Calculated properties

orthorhombic selenium [Pmma], (001) in-plane biaxial strain of +3%, no out-of-plane cell relaxation by LDA -> computed band-gap energy 0.00 eV; vs experiment: unstrained Se (grey selenium): band gap 1.8 eV (300 K)
cubic WFe2Al [Fm-3m], same cell size and shape as NbFe2Al by PBEsol -> electronic density of states near the Fermi level (within about 0.2 eV) 0.814 states/eV per atom, avg. Fermi velocity vF 1.863 10⁵ m/s, near-EF spin polarization 88.36 %, highest spin moment of any atom 0.527 Bohr magnetons
defect chalcopyrite CdAl2S4 [I-4], +2% biaxial strain in the (110) plane, other dimensions held by PBEsol -> computed Eg (direct) 2.709 eV; vs experiment: unstrained CdAl2S4 (I-4): band gap 3.94 eV (single crystal, 85 K, transmittance and reflectance)
orthorhombic AuTe2Cl [Cmcm] by PBE -> length of lattice vector a 4.116 Å, lattice constant b 12.54 Å, lattice parameter c 8.774 Å, density 7.152 g cm⁻³, mean NN distance 2.848 Å, min. Cl–1NN distance 3.242 Å; vs experiment: a = 4.02, b = 11.867, c = 8.773 Å (diffraction, on the paper's own axes)
tetragonal GeSb2Se4 [I-4m2], at a pressure of 0.5 GPa by r2SCAN -> length of lattice vector a 5.679 Å, lattice parameter c 11.22 Å, density 5.802 g cm⁻³, mean NN distance 2.810 Å, min. Se–1NN distance 2.774 Å, distance from Se to its farthest first-shell neighbor 2.840 Å
gamma-TaNO, +1.6% biaxial strain parallel to (001) by r2SCAN -> length of lattice vector a 13.30 Å, lattice constant b 3.926 Å, lattice parameter c 6.688 Å, density 8.443 g cm⁻³, mean NN distance 1.959 Å, min. O–1NN distance 1.916 Å; vs experiment: TaNO (C2/m): a = 12.931, b = 3.874, c = 6.698 Å (powder X-ray diffraction, on the paper's own axes)
rhombohedral CoAg2Cu [R3m], -3% [0001] uniaxial strain, lateral dimensions fixed by PBE -> magnetic moment per atom 0.41 μB per atom
CoNiGeSi [P21], -1% biaxial strain in the (010) plane by PBE -> distance from Si to its farthest first-shell neighbor 2.864 Å, perpendicular strain ε⊥ along the (010) normal 1.060 %
tetragonal Al2PAs [P-4m2] by PBEsol -> arithmetic mean of the Voigt and Reuss shear moduli 42.32 GPa, aggregate Young's modulus Y (VRH) 107.8 GPa, elastic tensor component C11 144.4 GPa, elastic tensor component C12 33.82 GPa, elastic tensor component C13 60.11 GPa
tetragonal Ge3S2Te [I4/mmm] by LDA (remark: without LO-TO splitting) -> highest optical phonon frequency at Γ 185 cm^-1
Li2VSe2 [P-4m2] by HSE06 -> computed band-gap energy 0.00 eV
rhombohedral SnZrO3 [R3m], (0001) in-plane biaxial strain of +1%, no out-of-plane cell relaxation by HSE06 -> computed Eg (direct) 3.706 eV
cubic Ni2AgSn [Fm-3m] by PET-OMat-S (machine-learned potential) -> arithmetic mean of the Voigt and Reuss shear moduli 26.83 GPa, aggregate Young's modulus Y (VRH) 75.43 GPa, elastic tensor component C11 139.1 GPa, elastic tensor component C12 130.4 GPa, elastic tensor component C44 70.05 GPa, ν (Hill average) 0.406
rhombohedral Li8HfO6 [R-3], +3.6% biaxial strain parallel to (0001) by PBE -> computed Eg (direct) 5.214 eV
tetragonal aluminium vanadate [P-42_1m], at a pressure of 16 GPa by PBE -> computed band-gap energy 0.89 eV
beta-H2CdO2, -2.4% biaxial strain parallel to (0001) by PET-OMAD-S+D3(BJ) (machine-learned potential) -> minimum optical phonon frequency ω_min at the Γ point (imaginary modes negative) 250.9 cm^-1
tetragonal MgHgSe2 [P-4m2] by PET-OMAD-S (machine-learned potential) -> elastic tensor component C44 19.88 GPa, ν (Hill average) 0.372, aggregate compressional wave velocity VP 3.355 km/s, transverse wave speed cT in a polycrystalline solid 1.516 km/s, Debye temperature from elastic constants 168.8 K
stannous oxide, sheet, under an in-plane biaxial strain of +3% by SevenNet-0 (machine-learned potential) -> total energy per atom referenced to zero strain 13.63 meV per atom, average in-plane stress (tensile positive) 1.821 N/m
rhombohedral dititanium carbide [R-3m], -0.5% biaxial strain parallel to (10-10) by PBE -> electronic density of states near the Fermi level (within about 0.2 eV) 0.607 states/eV per atom, avg. Fermi velocity vF 2.962 10⁵ m/s, total energy per atom referenced to zero strain 0.500 meV per atom, mean in-plane stress (negative in compression) -1.439 GPa
orthorhombic ZrHfSi2 [Pmmm] by PBE -> electronic density of states near the Fermi level (within about 0.2 eV) 0.462 states/eV per atom, avg. Fermi velocity vF 4.021 10⁵ m/s
cubic palladium [Fm-3m] by AM05 -> cell volume per atom 14.6 Å³/atom; vs experiment: volume 14.75 Å³/atom (diffraction)
tetragonal In2SbAs [P-4m2], at a pressure of 4 GPa by WC -> computed band-gap energy 0.00 eV; vs experiment: InAs0.50Sb0.50 (alloy, zinc blende, F-43m): band gap 0.11 eV (film, 5 K, magneto-infrared transmission)
BC8 carbon, -1.2% biaxial strain parallel to (110) by Tersoff (force field) -> cell volume per atom 5.3 Å³/atom; vs experiment: unstrained C (Fd-3m): volume 5.67 Å³/atom (diffraction)
orthorhombic GaAlO3 [Pmn2_1], -0.5% biaxial strain parallel to (001) by r2SCAN -> computed band-gap energy 3.12 eV; vs experiment: GaAlO3 (alloy, R-3c): band gap 6.45 eV (film, XPS energy-loss onset)
rhombohedral ScIn3O6 [R3], +0.8% biaxial strain parallel to (0001) by PBE -> perpendicular strain ε⊥ along the (0001) normal -0.774 %
trigonal Al3PBiSb [P3m1] by PET-OMat-S (machine-learned potential) -> minimum optical phonon frequency ω_min at the Γ point (imaginary modes negative) 38.37 cm^-1
ScCu2InO4 [C2/m], +1% uniaxial strain along [001] by PBEsol (remark: doubtful) -> static k value 11.4
tetragonal Fe2CoNi [P4/mmm], (001) in-plane biaxial strain of +2%, no out-of-plane cell relaxation by PBEsol -> computed band-gap energy 0.00 eV
rhombohedral Zr3TiZn8 [R3m], +1.5% uniaxial deformation along [0001] by r2SCAN -> average lateral strain -0.406 %
hexagonal Ti3Pd3GeSi2 [P-62m] by PET-OMat-S (machine-learned potential) -> ΔEf -0.75 eV atom⁻¹
cubic Hf4Ni7Ge6 [Im-3m] by r2SCAN -> cell volume per atom 14.2 Å³/atom
beta-gallium(II) sulfide [P6_3/mmc], -1.5% uniaxial deformation along [1-100] by PET-OMAD-S+D3(BJ) (machine-learned potential) -> cell volume per atom 20.1 Å³/atom; vs experiment: unstrained GaS (P63/mmc): volume 21.57 Å³/atom (diffraction)